Computed values

Crystal, Space group, Case, experimental value, Theory, Remark, Result
MgY2Zn2Cd2, P1, -, -, HSE06, -, computed band gap E_g 0.00 eV
NaAu3HfTe4, P-43m, -, -, r2SCAN, -, V/N 31.0 Å3/atom
C4N5S3, P-1, -, -, r2SCAN-L, -, electronic density of states near the Fermi level (within about 0.4 eV) 0.189 states/eV per atom
UCdO4, Cmmm, +1.6% uniaxial strain along [001], unstrained UCdO4 (Cmmm): volume = 14.09 Å³/atom (diffraction), BEEF-vdW, -, V/N 15.0 Å3/atom
ordered YTe0.5S0.5, R3m, -, -, r2SCAN, -, bulk elastic modulus 79 GPa
C6H14N4O4Te2, P-1, -, -, SevenNet-l3i5+D3(BJ) (machine-learned potential), doubtful: it relaxed to a cell whose proportions differ from the given one's by over 8%, V/N 11.6 Å3/atom
CsScTe2, P63/mmc, with the lattice vectors of RbScTe2, -, PBEsol, -, Debye characteristic temperature from elastic data 200.9 K
Cs4TaNb3N8, P-4, -, -, B3LYP, -, computed lowest direct bandgap 3.198 eV
WMoO5, Pmma, -, -, rMS-RPBEl, -, electronic density of states near the Fermi level (within about 0.4 eV) 0.449 states/eV per atom
SbNS2F6, C2/m, at 2 GPa, -, LDA, -, V/N 13.6 Å3/atom
C4H10N2O2, Pnma, -, -, PBEsol+D3(BJ), -, m_e* 2.20 mₑ
A15 Zr3Au, -, +3% (111) biaxial strain, -, r2SCAN, -, electronic density of states near the Fermi level (within about 0.2 eV) 0.918 states/eV per atom; direction-averaged in-plane stress σ_ip (positive for tension) 4.207 GPa
PbPd6Bi, Amm2, -, -, MACE-MPA-0 (machine-learned potential), -, E_form -0.27 eV per atom
Li4HF3, Pm-3m, "+1.5% uniaxial strain along [111], other dimensions held", -, HSE06, doubtful: the differences between the cells may be largely numerical noise or rounding, directionally averaged hole effective mass (harmonic mean) 2.046 mₑ
HfV2N2, Immm, -, -, r2SCAN, -, density ρ 8.899 g/cm^3; mean NN distance 2.021 angstrom; lattice parameter a 3.022 angstrom; b-axis lattice constant 3.893 angstrom; lattice constant c 9.782 angstrom; average nearest-neighbor distance at the 4-coordinate V site 2.002 angstrom
tetragonal indium monotelluride, I4/mcm, +2.4% [001] uniaxial strain, -, r2SCAN, -, average Poisson strain -0.626 %
As10Te3, R-3m, under 6 GPa, -, LDA, doubtful, electronic density of states near the Fermi level (within about 0.4 eV) 0.222 states/eV per atom
Nb3Au, Pm-3n, -3.6% (001) biaxial strain, unstrained Nb3Au (Pm-3n): volume = 17.73 Å³/atom (diffraction), PBEsol, -, V/N 16.5 Å3/atom
Co2Al2Sn, P-3m1, -, -, RPA@r2SCAN, -, E_form -0.24 eV per atom
K2NbRuO6, Fm-3m, -, -, MACE-MPA-0 (machine-learned potential), -, bulk elastic modulus 157 GPa
Zr5Al2C2N, R-3m, -, -, r2SCAN, -, V/N 16.2 Å3/atom
ordered W0.5Mo0.5Se2, P-6m2, "P-6m2-ordered, unlike-pair fraction 50%", -, rev-vdW-DF2, -, E_form -0.62 eV per atom
Cu4ZrSnS6, Cm, -, -, evGW0@r2SCAN, -, computed lowest direct bandgap 0.527 eV
Sr2CrTaO6, P4/mbm, -, -, evGW0@r2SCAN, not the ground state, strong optical absorption onset E_onset at 10 μm⁻¹ 4.559 eV; reflectivity R(λ = 589 nm) 13.20 %; refractive index at 589 nm 2.141; optical extinction coefficient at a wavelength of 589 nm 0.001; refractive index at 193 nm 2.609; optical extinction coefficient at a wavelength of 193 nm 0.755